Simulation summary

Task: estimate the DFT (r2SCAN) result for a film with its surfaces parallel to the (010) planes of AgAlTe2 (t_film ≈ 9 Å, surface ∥ parent {110}_cubic, outermost Te → Se).
Answer: ionization energy 5.59 eV

Q: What does MACE-MPA-0 (machine-learned potential) give for tetragonal LiZn2GaSe4 (space group I-42m)?
A: The volume is 23.8 Å3/atom.

Q: What does hybrid DFT (HSE06) give for perovskite LaZrNO2?
A: The calculated width of the largest electronic gap close to EF is 2.839 eV and the calculated ε(lowest unoccupied) − ε(highest occupied) is 2.839 eV.
Experimentally, LaZrNO2 (Pnma) has a band gap of 2.8 eV.

Task: estimate the HSE12 result for the (101) facet of tetragonal Cs2SnBr4I2 (space group I4/mmm) (film 12.8 angstroms in thickness).
Answer: ionization energy 6.85 eV

Q: What does hybrid DFT (HSE06) give for Ca2WO5 (space group C2)?
A: The volume is 15.1 Å3/atom.

Q: What does DFT (r2SCAN) give for MgMo2O5 (space group Cmcm)?
A: The unit-cell parameter a is 4.000 Å, the unit-cell parameter b is 9.288 Å and the unit-cell edge length c is 10.04 Å.

Q: What does PET-OMAD-S (machine-learned potential) give for orthorhombic MgN6 (space group Fddd) (remark: doubtful: it relaxed to a cell whose proportions differ from the given one's by over 8%)?
A: The Debye temperature from elastic constants is 254.3 K.

Task: estimate the hybrid DFT (HSE06) result for Pb replacing Al (Pb_Al) in tetragonal Ti2Al (space group I4/mmm) (substituted fraction x = 1/9).
Answer: density of states N(E) averaged over approximately EF ± 0.4 eV 0.584 states/eV per atom

Q: What does DFT (PBEsol) give for monoclinic MgCdZn4S6 (space group Cm)?
A: The mh* (harmonic average over directions) is 0.465 mₑ, the GH is 26.74 GPa, the Hill-averaged Young's modulus is 71.35 GPa, the largest normal-mode wavenumber at the simulation cell's Brillouin-zone center is 345.1 cm^-1, the MgZn2S3–CdZn2S3 mixing energy (Cmc21 endmembers as reference) is 0.330 meV atom⁻¹ and the Poisson's ratio νH in the Hill approximation is 0.334.

Q: What does WC give for a neutral C interstitial in Ti3HfCN3 (space group Amm2) (32-atom cell)?
A: The density of states N(E) averaged over approximately EF ± 0.4 eV is 0.342 states/eV per atom.

Q: What does MS-PBEl give for a neutral vacant Au site (Va_Au) (6-fold site) in tetragonal Au5AgGa2 (space group I4/mcm) (32-atom supercell)?
A: The density of states N(E) averaged over approximately EF ± 0.4 eV is 0.271 states/eV per atom.

Task: estimate the DFT (r2SCAN) result for the (010) facet of orthorhombic SnPtO4 (space group Cmmm) (film 6.6 angstroms in thickness).
Answer: mean nearest-neighbour (NN) spacing 1.999 Å, vertical distance between the film's topmost and bottommost nuclei 5.972 Å and closest atom–atom distance 1.987 Å